Calculated properties

Formula & Space group & System & Theory & Remark & Result & experimental value \\
\hline
hafnium monosilicide & #194 & - & PBEsol & doubtful & average DOS within approximately ±0.2 eV of the Fermi level 0.291 states/eV per atom; Fermi velocity averaged over the Fermi surface 4.920 10⁵ m/s & - \\
zirconium chloride & #13 & -1.2% biaxial strain in the (010) plane & PBEsol & - & calculated band-gap energy 3.42 eV & - \\
Sc$_{2}$InN$_{3}$ & #164 & - & PBEsol & - & calculated minimum direct band gap 2.049 eV & - \\
gallium monophosphide & #216 & on the lattice of InP & PBE0 & - & calculated minimum direct band gap 1.107 eV & unstrained GaP (phase not stated): smallest direct gap = 2.76 eV (first direct optical transition) \\
cubic indium monophosphide & #216 & - & PBEsol+D3(BJ) & without LO-TO splitting & top zone-centre optical mode 306 cm^-1 & highest zone-centre phonon = 306.9 cm⁻¹ (zinc blende (B3), confocal micro-Raman) \\
L12 Fe$_{3}$Pt & #221 & - & PBE & - & V/N 13.0 Å^3/atom & volume = 12.97 Å³/atom (diffraction) \\
Rb$_{5}$SeCl$_{3}$ & #189 & - & PBE+D3(BJ) & - & electron band mass 0.48 m_e & - \\
Ti2V2Si3Ge & Pmm2 & -3% uniaxial strain along [001] & PBE & - & V/N 14.2 Å^3/atom & - \\
MgMnO$_{2}$ & #156 & - & rigid-ion Morse (force field) & - & arithmetic mean of the Voigt and Reuss shear moduli 22.89 GPa; Hill-averaged Young's modulus 63.94 GPa; elastic modulus C$_{11}$ 151.4 GPa; elastic modulus C$_{12}$ 84.21 GPa; elastic modulus C$_{13}$ 71.39 GPa; elastic modulus C$_{33}$ 171.2 GPa & - \\
Mo$_{2}$SSe$_{3}$ & #187 & -1% biaxial strain in the (0001) plane & GFN1-xTB (tight binding) & doubtful: it relaxed to a cell whose proportions differ from the given one's by over 8% & m$_{h}$* (harmonic average over directions) 1.530 m_e; energy difference ΔE with respect to the unstrained lattice 1.886 meV per atom; mean biaxial stress (tension positive) -1.619 GPa & - \\
YIn4N5 & I4/m & +1.5% biaxial strain in the (001) plane, other dimensions held & r2SCAN & - & electron band mass 0.11 m_e & - \\
In$_{3}$PAs$_{2}$ & #156 & - & LDA & - & formation energy from the elements -0.20 eV atom⁻¹ & - \\